HfTiN [Cmmm], (100) surface, 13.9 Å film
functional: GGA-PBE
N(E) within ~0.2 eV of E_F: 0.632 states/eV per atom

rock-salt ScN [Fm-3m]
functional: GGA-PBEsol
unit-cell edge length a: 4.466 Å
mass density: 4.397 g/cm³
average nearest-neighbor distance ⟨d_NN⟩: 2.233 Å
smallest interatomic separation: 2.233 Å
experiment: a = 4.5 Å (rock salt), density = 4.21 g/cm³ (B1)

InAl2P2As [P3m1], (11-20) surface, 8.0 Å film
functional: r²SCAN
valence band maximum below the vacuum level: 5.75 eV

Ga3P2As [Cm], neutral Li in an interstitial position, 36-atom cell, from the pure elements
functional: GGA-PBE
formation enthalpy: 0.49 eV

D022-TiGa3 [I4/mmm]
functional: GGA-PBE
E_f: -0.37 eV per atom

BiLaOSe2 [P4/nmm], (101) face, 7.9 Å film
functional: revPBE
valence band maximum below the vacuum level: 4.11 eV

TiOBr [Pmmn]
functional: r²SCAN+rVV10
E_f: -2.49 eV per atom

BiSb3Se2Te4 [P1]
functional: HSE
remark: doubtful: the k-points may have missed a band edge, or a crossing of bands
theoretical highest occupied to lowest unoccupied eigenvalue gap: 0.196 eV

B6P [R-3m]
functional: PET-OMat-S (machine-learned potential)
atomic volume: 8.8 A^3/atom

MoTiS2Se2 [P-6m2]
functional: GFN1-xTB (tight binding)
remark: doubtful: it relaxed to a cell whose proportions differ from the given one's by over 8%
N(E) within ~0.4 eV of E_F: 0.570 states/eV per atom

Si3C [P3m1]
functional: GGA-PBE
unit-cell edge length a: 3.421 Å
unit cell dimension c: 17.66 Å

Zn5MgS3Te3 [P31m]
functional: r²SCAN
average electron effective mass: 0.18 m_0

AlGaInSb3 [P3m1]
functional: PET-OMAD-S+D3(BJ) (machine-learned potential)
lowest zone-center optical phonon frequency (negative if imaginary): 31.77 1/cm

beta-Ga2O3, (100) face, 11.9 Å film
functional: HSE06@PBE
conduction band minimum below the vacuum level: 4.42 eV
experiment: electron affinity = 4 eV (single crystal, (100) face, photoemission spectroscopy)

cubic GaN, (110) face, 9.7 Å film
functional: r²SCAN
conduction band minimum below the vacuum level: 4.20 eV
experiment: GaN (wurtzite, P63mc): electron affinity = 4.1 eV (298 K)

Mg3CuO4 [Pm-3m], Au substituting for Cu, 1 in 4
functional: vdW-DF-C09
remark: doubtful: it includes the strain energy of another functional's geometry
substitution energy: 2.39 eV

β-La, (001) face, 10.3 Å film
functional: GGA-PBEsol
average nearest-neighbor distance ⟨d_NN⟩: 3.530 Å
film thickness t from the outermost nuclear positions: 7.338 Å
smallest interatomic separation: 3.507 Å

In4PAs3 [Pmm2], Te on the As site (site 2 of 2), 8.33% Te
functional: GGA-PBE
theoretical highest occupied to lowest unoccupied eigenvalue gap: 0.000 eV

GeBi2Te4 [R-3m], two-dimensional crystal, 2 layers
functional: r²SCAN+rVV10
conduction band minimum below the vacuum level: 4.19 eV

MoWGeSi3 [Amm2], neutral W antisite on the Mo site, 36-atom cell, from the pure elements
functional: PET-OMat-S (machine-learned potential)
formation enthalpy: 0.50 eV

ZnSiN2 [R3m], (11-20) face, 7.7 Å film
functional: GGA-PBE
γ_surf: 0.99 J/m²

Mo3TaS8 [Pmm2]
functional: r²SCAN
N(E) within ~0.4 eV of E_F: 0.216 states/eV per atom

GaAlNP [R3m], (11-20) surface, 7.0 Å film
functional: PBE+D4
conduction band minimum below the vacuum level: 4.13 eV

Sc3GaO6 [R-3], Pb on the Sc site (site 1 of 2), 1 in 12
functional: r²SCAN
unit-cell edge length a: 5.275 Å
unit cell dimension c: 15.04 Å
average bond length at the dopant site (6 nearest neighbors): 2.291 Å
ΔV/V (per-atom volumes): 3.864 %

BAl2As2Sb [Imm2], (100) face, 3.9 Å film
functional: LDA
remark: doubtful: it includes the strain energy of another functional's geometry
γ_surf: 0.80 J/m²

zinc-blende SiGe, (110) face, 7.9 Å film, hydrogen-capped
functional: HSE06@PBE
theoretical electronic band gap: 1.87 eV
experiment: Si0.5Ge0.5 (alloy, amorphous): optical gap = 1.43 eV (film, hydrogenated a-Si,Ge:H, about 50 at.% Ge, magnetron sputtered, Tauc plot)

AlGa5N3P3 [P3m1], neutral Ga-site vacancy (site 5 of 5), 48-atom cell, from the pure elements
functional: r²SCAN+D3(BJ)
remark: doubtful: it includes the strain energy of another functional's geometry
formation enthalpy: 4.60 eV

AlInS3 [R-3]
functional: LDA
remark: doubtful: it includes the strain energy of another functional's geometry
E_f: -0.93 eV per atom

NbTaLi2O6 [Amm2]
functional: GGA-PBE
remark: without LO-TO splitting
maximum zone-center phonon frequency (no LO-TO splitting): 861 1/cm

In3P2As [Pm]
functional: GGA-PBEsol
unit-cell edge length a: 7.284 Å
unit cell dimension b: 4.206 Å
unit cell dimension c: 10.30 Å
mass density: 5.065 g/cm³
average nearest-neighbor distance ⟨d_NN⟩: 2.558 Å
∠(a, c) of the conventional cell: 90.03 degrees

VHfSi4 [Amm2], (010) face, 3.6 Å film
functional: GGA-PBE
γ_surf: 1.90 J/m²

ScSbSeTe2 [R3m], two-dimensional crystal, 2 layers
functional: PBE+D3(BJ)
remark: doubtful
work function Φ: 5.62 eV